DFT results

Crystal; Symmetry; Case; Theory; Remark; Result; lab value
wz-Al₀.₇₅Sc₀.₂₅N:Zn,Ti with 8.33% Zn and 8.33% Ti as percentages of all cation sites; -; stress-free, one quasi-random Al28Sc12Ti4Zn4N48 cell, single domain; LDA; not checked against measurements; "piezoelectric tensor element e33 2.77 C/m2; piezoelectric tensor element e31 -0.74 C/m2; piezoelectric tensor element e15 -0.26 C/m2; e31,f -2.73 C/m2"; -
first intermediate in the aqueous cleavage of the Ge-Ge bond of Ge(OH)2-Ge on an edge of a ten-atom cage cut from germanium and capped with H, as on a (100) face (a cluster model of germanium) by HF; -; "3 further explicit waters, etchant at 1 mol/L, associative path; at this point: adduct"; B3LYP-D4/C-PCM; -; "internuclear distance of the scissile Ge–Ge bond to the leaving group 2.462 Å; new Ge–F bond length 2.053 Å; angle between the newly bound group and the leaving group at the reaction center 87 deg"; -
Cu occupying Al sites at the coincidence-lattice interface of Al₃Sc(111) against Ti-terminated TiN(111); -; one solute atom per 0.87 nm², matched at 1:4 surface cells, rotated by 0°, TiN strained by -3.4% and -3.4%; RPBE; "the same calculation in r2SCAN missed its lab check; an idealized interface, with no sites tried inside the TiN; the conductor would break within itself first"; Rice-Wang embrittlement energy per solute atom, signed negative for embrittlers and positive for cohesion enhancers, solute ending up on the Al₃Sc fracture surface 0.26 eV; -
OH-terminated amorphous SiO₂ (4.1 OH nm⁻²); -; bis(cyclopentadienyl)dihydridomolybdenum adsorbed, 1.45 nm² cell; rev-vdW-DF2//r2SCAN+rVV10; "not checked against measurements; one patch of a glass that a learned potential made; the slab has a lower form"; ΔE_ads for the molecularly adsorbed state (negative = stable) -1.16 eV; -
sublimation Cu2(C10H22N3)2(s) → Cu2(C10H22N3)2(g) (C10H22N3 has SMILES CC(C)N=C([N-]C(C)C)NC(C)C); -; molecular crystal, space group C2/c, 2 formula units per primitive cell; r2SCAN+rVV10//rev-vdW-DF2; the same calculation in rev-vdW-DF2 missed its lab check on differences between like compounds; "vibrationless sublimation energy Δ_subE at 0 K 153.2 kJ mol⁻¹; ΔH_sub(298 K) estimated as ΔE_static − 2RT 148.3 kJ mol⁻¹"; -
monoclinic ZrO₂, space group P21/c, with Ca on 3.12% and Nb on 6.25% of cation sites; -; stress-free, one quasi-random Zr29Nb2CaO64 cell; r2SCAN+rVV10; not checked against measurements; "smallest pseudocubic lattice constant 5.122 Å; intermediate pseudo-cubic cell parameter 5.231 Å; length of the longest pseudocubic cell edge 5.282 Å"; -
wurtzite AlN with Lu on 4.17% of the cation sites; -; stress-free, one quasi-random Al46Lu2N48 cell; HSE06 on r2SCAN+rVV10 geometries; this method missed its lab check; calculated E_gap (counting any defect levels) 5.46 eV; -
the reaction Co(CH3NC(CH3)NCH2)* → Co* + CH3NC(CH3)NCH2* on Co/Si-terminated CoSi(100) precovered with 6.8 SiCl per nm²; -; 1.17 nm² cell; harmonic transition-state theory on RPBE//rev-vdW-DF2; "the layer has a lower arrangement that the search missed; the saddle has no imaginary mode on a rigid slab; the layer rearranges into a lower form than its reference"; "log10 of the rate constant of the forward reaction in s⁻¹ at 200 °C 5.4; log10 of the rate constant of the forward reaction in s⁻¹ at 300 °C 6.6; log10 of the rate constant of the forward reaction in s⁻¹ at 400 °C 7.5"; -
dissociation of cyclo[CH(O)CHCH₂CH₂CHCH]* into chd* and O* on the Rh(211) surface; -; chd: 1,3-cyclohexadiene; optB88-vdW//rev-vdW-DF2; not checked against measurements; reaction energy E_rxn, non-interacting separate adsorbates -1.41 eV; -
baddeleyite (ZrO₂); -; substitutional silicon on the zirconium site, charge 0, atom: Zr with 7 O at 2.02 to 2.28 Å, 3.9 Å from the defect; r²SCAN; -; "net Bader charge on Zr in the ground state 2.67 e; Zr Bader charge variation ΔQ with respect to the perfect lattice 0.01 e"; -
zinc-blende BAs; -; aluminum at an interstitial site; G₀W₀@r2SCAN + r2SCAN relaxation energies; "a lower state may be missing; not converged with the cell's size; not checked against measurements"; transition level ε(+2/+1) measured from the VBM 1.20 eV; -
polar orthorhombic (Pca21) HfO₂ with V on 12.5% of the cation sites and N on 6.25% of the anion sites; -; stress-free, one quasi-random Hf28V4O60N4 cell, uniform polarization reversal through the tetragonal structure; LDA; "not checked against measurements; the tetragonal structure is distorted"; "polarization reversal barrier 75.8 meV per formula unit; energy of the polarization-reversed state with respect to the starting state, for a fixed dopant arrangement 25.1 meV per formula unit; spontaneous polarization P_s (half the switched charge along c) 44.9 μC cm⁻²"; -
substitutional F at the O site in a-InGaZnO with In:Ga:Zn = 1:3:6; -; at an O site originally bonded to Zn at 1.97 Å, Zn at 1.97 Å, Zn at 1.98 Å, Zn at 2.07 Å, Fermi level at the conduction band minimum, against ½F2 and ½O2; DD-PBE0; "a learned potential made the glass; not checked against measurements; one site in one model"; defect formation energy, q = +1 -0.16 eV; -
elementary step SiHCl* + * → SiCl* + H* on W(110); -; -; RPBE//rev-vdW-DF2; -; activation energy from the adsorbed reactant 0.03 eV; -
the reaction ScCl3* → ScCl2* + Cl* on Al/Sc-terminated Al3Sc(111) precovered with 10.3 Sc per nm²; -; 1.16 nm² cell; RPBE//rev-vdW-DF2; -; "transition-state energy referenced to the vapor-phase reactant -2.92 eV; E_TS(covered) − E_TS(clean), both relative to the gas phase -1.81 eV"; -
amorphous In-Zn oxide (In:Zn = 5:1); -; "In atom (bonded to 4 O; 2.86 Å from the defect) at interstitial H (charge -1; as H on metal; nearest metals Zn at 1.6 Å, In at 1.9 Å, In at 2.9 Å, Zn at 3.1 Å and In at 3.5 Å)"; HSE06 on r2SCAN geometries; "such values missed their lab check, which had only other elements; a learned potential made the glass; usually not the lowest form at this charge; the sign means little, as η is near 1"; ¹¹⁵In quadrupole coupling C_Q (eQV_zz/h) -178 MHz; -
HF on amorphous Al₂O₃ with fluorine at 7.2 per nm²; -; coverage 0.90 per nm², intact; r2SCAN+rVV10; "one small patch, and a learned potential made the glass; the surface is metastable, as it has a lower form; at best metastable, as a reacted form is lower in r2SCAN+rVV10; a bond of the surface opens"; "shortest bond from adsorbate F to surface Al 1.91 Å; shortest H-bond donated by the adsorbate (F–H···F, H···acceptor distance) 1.38 Å; largest Δr(F–H) upon adsorption 0.105 Å"; -
OH-terminated amorphous HfO₂ (6.7 OH nm⁻²); -; "H2O adsorbed on a full inhibitor layer of chlorotrimethylsilane (bound by SiMe3Cl + H* → SiC3H9* + HCl; 2.5 per nm²), 1.19 nm² cell"; ωB97M-V//r2SCAN+rVV10; "r2SCAN+rVV10 missed its lab check on layers' densities and losses; one patch of a glass that a learned potential made"; ΔE_ads for the molecularly adsorbed state (negative = stable) -1.02 eV; -
chromium-doped tetragonal ZrO₂ (space group P42/nmc) with Cr on 18.8% of its cation sites and compensating vacancies on 4.69% of its O sites; -; stress-free, one quasi-random Zr26Cr6O61 cell; r2SCAN+rVV10; the tetragonal cell is distorted, and is tetragonal only on average; "cell volume per cation 32.64 Å^3; net spin magnetization per simulation cell (FM initial moments) 18 Bohr magnetons"; -
gaseous MoCl3(NH2)⁺; -; doublet, cation of: amidotrichloromolybdenum; ωB97X-D3(BJ); -; "smallest molybdenum–chlorine internuclear separation (central atom to ligand) 2.167 Å; longest Mo(center)–Cl(ligand) distance 2.174 Å; r(Mo-N) 1.840 Å; smallest angle subtended at molybdenum by two bonded chlorine atoms 111 deg; largest chlorine–molybdenum–chlorine bond angle 116 deg; angle subtended at Mo by Cl and N 106 deg"; -
B19 AuCd; Pmma, #51; -; GGA-PBEsol; -; "unit-cell edge length a 4.7721 Å; unit-cell edge length b 3.0935 Å; cell length c 4.9302 Å"; a = 4.766, b = 3.151, c = 4.859 Å (on the paper's own axes)
MoF₆* + H* -> MoF₅* + HF* on Mo (111); -; -; optB88-vdW//rev-vdW-DF2; "the same calculation in rev-vdW-DF2 missed its lab check; only an estimate, as no saddle converged; further bonds break past the saddle"; ΔE‡ from the separately adsorbed reactants 0.25 eV; -
glassy HfSiO₄; -; reaction Hf-O + H2 → Hf-H + H-O of one molecule with one Hf-O bond, lowest found in a search over such bonds; rev-vdW-DF2 on r2SCAN+rVV10 geometries; "the same calculation in r2SCAN+rVV10 missed its lab check on reaction energies; a learned potential made the glass; the search is unsure in glasses with a metal; the attacked bond doesn't fully break"; energy of reaction from the separated gas molecule and glass, negative when energetically favored 0.23 eV; -
B33 TiNi; Cmcm, #63; r2SCAN structure, axes a < c < b; LAK + Boltzmann transport with a constant mean free path; the same calculation in r2SCAN missed its lab check; "low-field Hall coefficient R_0 for H ∥ a at T = 295 K -3.16 ×10⁻¹⁰ m³/C; normal Hall coefficient at 295 K (low field along b, negative for n-type conduction) 0.452 ×10⁻¹⁰ m³/C; weak-field ordinary Hall constant at 295 K for a c-axis field (positive if hole-like) -2.86 ×10⁻¹⁰ m³/C; low-field ordinary Hall constant at 295 K, averaged over field directions (positive if hole-like) -1.85 ×10⁻¹⁰ m³/C"; -